When unstrained HfSiO4 (I41/amd) is measured, the volume is 10.73 Å³/atom (diffraction). MACE-MPA-0+D3(BJ) (machine-learned potential) predicts that HfSiO4 (space group I41/amd) (+1% biaxial strain in the (001) plane) has a volume of 11 Å³/atom.
GGA-PBEsol gives rhombohedral ordered ZnS0.6Se0.4 (space group R-3m) a volume of 17 Å³/atom.
r²SCAN predicts that Be2Ge2P3As (space group C2) has a volume of 18 Å³/atom.
DFT-LDA predicts that GeSbTe3 (space group R3m) has a volume of 29 Å³/atom.
GGA-PBEsol predicts that rhombohedral Cd3BeTeS3 (space group R3m) (remark: doubtful: two programs disagree under PBEsol) has a volume of 24 Å³/atom.
GGA-PBEsol predicts that Mg2NiN2 (space group C2/m) (-1.5% biaxial strain in the (001) plane) has a volume of 12 Å³/atom.
r²SCAN predicts that Na3Au3H4F2 (space group Cm) has a volume of 15 Å³/atom.
optB88-vdW gives tetragonal RhZr2Mg (space group P4mm) (uniaxial [110] strain of +1%) a volume of 20 Å³/atom.
PET-OMat-S (machine-learned potential) gives tetragonal PdRhTi4 (space group P4/mmm) (-1% biaxial strain parallel to (001)) a volume of 16 Å³/atom.
r²SCAN predicts that Cd4SSe2Te (space group Pmm2) has a volume of 29 Å³/atom.
In experiments on RuB2 (Pmmn), the volume is 8.97 Å³/atom (diffraction). HSE gives RuB2 (space group Pmmn) a volume of 9 Å³/atom.
r²SCAN predicts that tetragonal SnInRh2 (space group P4/mmm) has a volume of 17 Å³/atom.
r2SCAN+D3(BJ) predicts that tetragonal OsKCsO4 (space group I-4) has a volume of 25 Å³/atom.
r²SCAN gives tetragonal Au4ZrMg2Ge (space group P4/mmm) a volume of 18 Å³/atom.
PET-OMat-S (machine-learned potential) predicts that C11b Cr2Al (space group I4/mmm) has a volume of 13 Å³/atom.
HSE gives orthorhombic In2TlMo3Hf6 (space group Cmmm) a volume of 20 Å³/atom.
r²SCAN gives tetragonal CoZn3N (space group P4/mmm) (uniaxial [001] strain of +1%) a volume of 12 Å³/atom.
Measurements on unstrained PdTi2 (I4/mmm) find a volume of 16.00 Å³/atom (diffraction). HSE gives MoSi2-type PdTi2 (uniaxial [100] strain of -1.5%) a volume of 16 Å³/atom.
optB88-vdW gives orthorhombic PdRb2F2Br2 (space group Pmm2) a volume of 27 Å³/atom.
PET-OMat-S (machine-learned potential) gives CoRuAg (space group I4mm) a volume of 14 Å³/atom.
GGA-PBEsol predicts that orthorhombic ordered FrRb3Te1.5Se0.5 (space group Fmm2) has a volume of 50 Å³/atom.
optB88-vdW predicts that CdCuOS (space group P4/nmm) (+0.75% biaxial strain in the (100) plane) has a volume of 17 Å³/atom.
HSE predicts that L12 NbCo3 (space group Pm-3m) has a volume of 12 Å³/atom.
PET-OMAD-S (machine-learned potential) predicts that GeSi (space group Iba2) has a volume of 19 Å³/atom.
HSE gives tetragonal InZnLuY (space group I4/mmm) a volume of 24 Å³/atom.
PET-MAD-S 1.6 (machine-learned potential) gives NbMoPt6Zn4 (space group I4/mmm) a volume of 15 Å³/atom.
PET-OMat-S+D3(BJ) (machine-learned potential) predicts that Al6As5Sb (space group P3m1) (+3% biaxial strain in the (0001) plane) has a volume of 25 Å³/atom.
In experiments on BaPbO3 (Imma), the volume is 15.44 Å³/atom (diffraction). GGA-PBEsol gives orthorhombic perovskite barium metaplumbate a volume of 16 Å³/atom.
r2SCAN+D3(BJ) predicts that TaWMo2S8 (space group P3m1) (+1.5% biaxial strain in the (0001) plane) has a volume of 19 Å³/atom.
r²SCAN predicts that tetragonal NiPd2 (space group I4/mmm) (uniaxial [001] strain of +3%) has a volume of 14 Å³/atom.
GGA-PBEsol gives orthorhombic LuYRbF7 (space group Amm2) a volume of 17 Å³/atom.
r²SCAN gives monoclinic Sn2Cu2Ca (space group C2/m) (uniaxial [001] strain of -1%) a volume of 21 Å³/atom.